## SiGe [R3, no. 146]
DFT (LDA) results
density of states within about 0.2 eV of the Fermi energy: 0.163 states/eV per atom

## ZrNbW₂Ge₂ [P4mm, no. 99]
HSEsol results
lowest zone-center optical phonon frequency (negative if imaginary): 108.9 1/cm

## Ca₂Cd₂ZnTe₅ [R3m, no. 160]
HISS+SOC results
calculated lowest direct band-gap energy E_dir: 1.758 eV

## KLaAg₂I₆ [R3, no. 146]
DFT-PBEsol results
bulk modulus B: 23 GPa

## PtSb₂ [Fm3̄m, no. 225]
DFT-PBEsol results
E_f: -0.3 eV/atom
expt.: PtSb2 (Pa-3): formation enthalpy -161 kJ/mol (at 298 K, by direct synthesis calorimetry)

## SrSb₂SnO₆ [R3, no. 146], 4 GPa
DFT-r2SCAN results
remark: without LO-TO splitting
highest Γ-point phonon frequency: 681 1/cm

## Rb₂KTlI₄ [P2/m, no. 10], -2.4% [100] uniaxial strain
DFT-r2SCAN results
lowest zone-center optical phonon frequency (negative if imaginary): 22.17 1/cm
average high-frequency dielectric constant: 3.142
n_avg (long-wavelength limit, mean over directions): 1.773

## PNO₂F₆ [Cmmm, no. 65], 0.5 GPa
HSE06+D3 results
calculated band-gap energy: 5.4 eV

## CuIn₃Sb₂Te₂ [P4̄m2, no. 115]
r²SCAN+SOC results
remark: doubtful: it includes the strain energy of another functional's geometry
E_f: -0.3 eV/atom

## Cu4Zn3Al [I4/mmm]
DFT-r2SCAN results
atomic volume: 13 A^3/atom

## Ta₄Mn [P1̄, no. 2]
DFT-PBEsol results
atomic volume: 16 A^3/atom

## SrRh₂P₂ [I4/mmm, no. 139]
PET-OMAD-S (machine-learned potential) results
atomic volume: 18 A^3/atom

## In₂GaAlP₃Sb [Cm, no. 8]
DFT-PBEsol results
bulk modulus B: 66 GPa

## MoTi5C4Si2 [P3m1]
DFT-PBEsol results
lowest zone-center optical phonon frequency (negative if imaginary): 92.59 1/cm
ρph(300 K) in the ab plane: 19.87 μΩ-cm
c-axis electron-phonon resistivity at 300 K: 36.69 μΩ-cm
EPC constant λ: 0.302
mean free path of electrons at 300 K: 8.843 nm

## GaAl2Sb3 [C2221]
PET-OMAD-S (machine-learned potential) results
modulus of rigidity (Hill average): 28.55 GPa
polycrystalline Young's modulus (Hill): 71.39 GPa
νH: 0.250
Vickers hardness HV from an empirical formula: 4.311 GPa
polycrystalline longitudinal sound velocity: 4.281 km s⁻¹
transverse elastic wave velocity in the polycrystal: 2.470 km s⁻¹

## Li₃SbS₄ [I4̄2m, no. 121]
r²SCAN+D4 results
atomic volume: 21 A^3/atom